DFT results

PBE run on tin tungsten oxide (SnWO₅) [#107], pressure: 3 GPa finished: volume = 18.4 Å³ per atom
PBE+U run on cesium copper manganese fluoride (CsCuMnF₅) [#74] finished: volume = 17.4 Å³ per atom
PBE+D3(BJ) run on BiSbCl3I3 [P3] finished: volume = 36.0 Å³ per atom
SevenNet-l3i5+D3(BJ) (machine-learned potential) run on hafnium zirconium oxide (Hf₂ZrO₆) [#71] finished: volume = 10.9 Å³ per atom
PET-MAD-S 1.6 (machine-learned potential) run on titanium molybdenum nitride (TiMoN₂) [#187], P6̄m2 site ordering, fraction of unlike pairs = 12% finished: volume = 9.9 Å³ per atom
SevenNet-l3i5+D3(BJ) (machine-learned potential) run on ferroelectric LN [#161], relaxed from the Cc phase finished: volume = 10.8 Å³ per atom; vs experiment: volume 10.61 Å³/atom (293 K, diffraction)
PET-OMat-S+D3(BJ) (machine-learned potential) run on BaSrTi2O6 [Pmm2], +0.5% biaxial strain in the (100) plane finished: volume = 12.6 Å³ per atom
PBE run on palladium nickel germanide (PdNiGe₂) [#31] finished: volume = 15.4 Å³ per atom
PET-OMat-S+D3(BJ) (machine-learned potential) run on Hf₃SiO₈ [#148] finished: volume = 10.3 Å³ per atom
EAM (force field) run on CoCu3 [Pmmm] finished: volume = 11.7 Å³ per atom
PBE run on Y₂Mn₅Fe₆Co₆ intermetallic [#166] finished: volume = 12.8 Å³ per atom
PBE run on ZrHfGe₂O₈ [#82] finished: volume = 10.7 Å³ per atom
r2SCAN run on YInAlN3 [Imm2], at 4 GPa finished: volume = 11.7 Å³ per atom
PBE run on MgCd2ZnO4 [P3m1], -2.4% biaxial strain in the (10-10) plane finished: volume = 14.4 Å³ per atom
PBE+D3(BJ) run on VW₃SSe₇ [#156] finished: volume = 19.4 Å³ per atom
RPBE run on Ti₂NaCAs [#99], uniaxial [100] strain of -1.2% finished: volume = 20.4 Å³ per atom
LDA run on Mn₃Co₄ intermetallic [#166] finished: volume = 9.8 Å³ per atom
PET-OMAD-S (machine-learned potential) run on hafnium zirconium titanium nitride (Hf₂Zr₂TiN₅) [#107] finished: volume = 11.2 Å³ per atom
GFN1-xTB (tight binding) run on Sn₂Si₆CGe₇ [#156] finished: volume = 22.5 Å³ per atom
GFN1-xTB (tight binding) run on Nb₃WS₇Se [#156], (0001)-plane biaxial strain: +0.5% finished: volume = 16.7 Å³ per atom
PBE+D3(BJ) run on Ta2WMoSe8 [Pmm2], +1.2% biaxial strain in the (010) plane finished: volume = 20.9 Å³ per atom
PBEsol run on Al₂AsBi [#160] finished: volume = 27.2 Å³ per atom
PBEsol run on In₅N₂Sb₂As [#5] finished: volume = 24.0 Å³ per atom
PET-OMat-S (machine-learned potential) run on cesium lead tin iodide (Cs₂PbSnI₆) [#123] finished: volume = 51.1 Å³ per atom
MACE-MPA-0 (machine-learned potential) run on PbBa₂GeO₆ [#123] finished: volume = 14.5 Å³ per atom
r2SCAN+rVV10 run on h-boron nitride [#194], (0001)-plane biaxial strain: -1.2% finished: volume = 8.6 Å³ per atom; vs experiment: unstrained BN (P63/mmc): volume 9.04 Å³/atom (diffraction)
rigid-ion Morse (force field) run on strontium calcium zirconium oxide (SrCaZr₂O₆) [#123] finished: volume = 14.2 Å³ per atom
r2SCAN run on CaPbZr2O6 [Pmm2] finished: volume = 14.4 Å³ per atom
PBE+D3(BJ) run on β-indium monoselenide [#194] finished: volume = 29.5 Å³ per atom
PBEsol run on lithium barium nitride (Li₄BaN₂) [#141], (110)-plane biaxial strain: +0.5% finished: volume = 14.8 Å³ per atom
PET-OMat-S (machine-learned potential) run on ordered Ga₀.₆Al₀.₄P [#160] finished: volume = 20.9 Å³ per atom
MACE-MPA-0 (machine-learned potential) run on hafnium zirconium titanium nitride (HfZr₄TiN₆) [#6] finished: volume = 11.7 Å³ per atom